First-principles data

[HSE06 (on a learned potential's structures, which DFT didn't relax again where its forces were small, with any size correction from that potential's own relaxations, and in HSEsol's lattice)] Ca2Ta2O7 (Fd-3m), ion: Cu, by: interstitial, directions: 1: HSE06 migration barrier of interstitial Cu along the lowest-energy path = 1.99 eV
[r2SCAN+rVV10] Zr2TiTe2 (I4/mmm): heat of formation = -0.81 eV atom⁻¹
[r²SCAN] Zr2Si2AsTe (P4mm): net magnetization = 0.00 μB/atom
[r2SCAN+rVV10] Hg5Cd5Se4S6 (P2): heat of formation = -0.48 eV atom⁻¹
[revTPSS] PrSi (I41/amd) (remark: 4f levels left out): computed band gap = 0.00 eV; vs experimental value: PrSi (Pnma): band gap = 0 eV (metallic, no gap)
[r2SCAN+rVV10] KNaGa2Te4 (C2/c): bulk modulus K = 19 GPa
[r²SCAN] BaSrLa2Mg2As2O12 (P4_2/nnm): crystal density = 6.33 g/cm³, E_coh = 5.52 eV atom⁻¹
[a learned potential, on a structure that the potential relaxed and DFT didn't] Nb2SiSb2 (P4/mbm): volume after relaxation with a machine-learning interatomic potential instead of DFT = 19.73 Å^3/atom, MLFF formation energy E_form of the MLFF-optimised structure without DFT re-optimisation = -0.047 eV atom⁻¹, energy relative to competing phases from a machine-learning potential, on a geometry optimized with the potential but not with DFT = 450 meV/atom
[r²SCAN] Ti5Ta3Al2B4C4 (P6_3/mmc): crystal density = 7.54 g/cm³, formation energy with respect to competing phases = 51 meV/atom, E_coh = 6.95 eV atom⁻¹, N(E_F) = 0.25 per eV per atom
[r2SCAN+rVV10] YThN2 (R-3m): bulk modulus K = 175 GPa
[r²SCAN] Ac2AlP3 (Pnma): volume per atom = 25.8 Å^3/atom
[r²SCAN] Hf3Au4Sn4 (Cm), (30-1)-oriented surface (remark: may be polar): surface energy γ = 1.28 J m⁻²
[HSE06] Li2CaTiO4 (I-42m): computed smallest direct gap = 6.25 eV
[r2SCAN+rVV10] MgAl2Se4 (I-4): crystal density = 3.72 g/cm³, formation energy with respect to competing phases = -20 meV/atom, E_coh = 4.02 eV atom⁻¹
[HSE06+D3] RhPd4HgCd4 (R3m): net magnetization = 0.00 μB/atom
[r2SCANh] MgZn3O4 (Pmc21): computed smallest direct gap = 2.70 eV, crystal density = 5.03 g/cm³, formation energy with respect to competing phases = 27 meV/atom; vs experimental value: MgZn3O4 (alloy, P63mc): band gap = 3.83 eV (film, optical absorption)
[r²SCAN] Li2Hg (P6/mmm): crystal density = 6.95 g/cm³, formation energy with respect to competing phases = 42 meV/atom, E_coh = 1.49 eV atom⁻¹, N(E_F) = 0.36 per eV per atom
[r²SCAN] Ba2Ta2O7 (Immm): shear modulus μ = 73 GPa, modulus of elasticity = 184 GPa
[RPBE] ThCoAlH2 (P6_3/mmc), (10-12)-oriented surface: ΔE_ads of undissociated N2 at the RPBE level = -0.47 eV
[HSE06] Y2HfO5 (C2/c): computed smallest direct gap = 5.23 eV, bandgap calculated with spin–orbit coupling (SOC) = 5.23 eV
[r²SCAN] Sr3Zr2O6 (Cmc2_1): heat of formation = -3.16 eV atom⁻¹
[r²SCAN] Zr3Ir2C2 (R-3m): heat of formation = -0.58 eV atom⁻¹
[QSGW with the vertex] BaSc2ZrS6 (C2/m): vertex-corrected QSGW band gap = 2.95 eV, vertex-corrected QSGW direct band gap = 3.56 eV
[r2SCANh] Ag15AuB16O32 (P1): computed band gap = 2.46 eV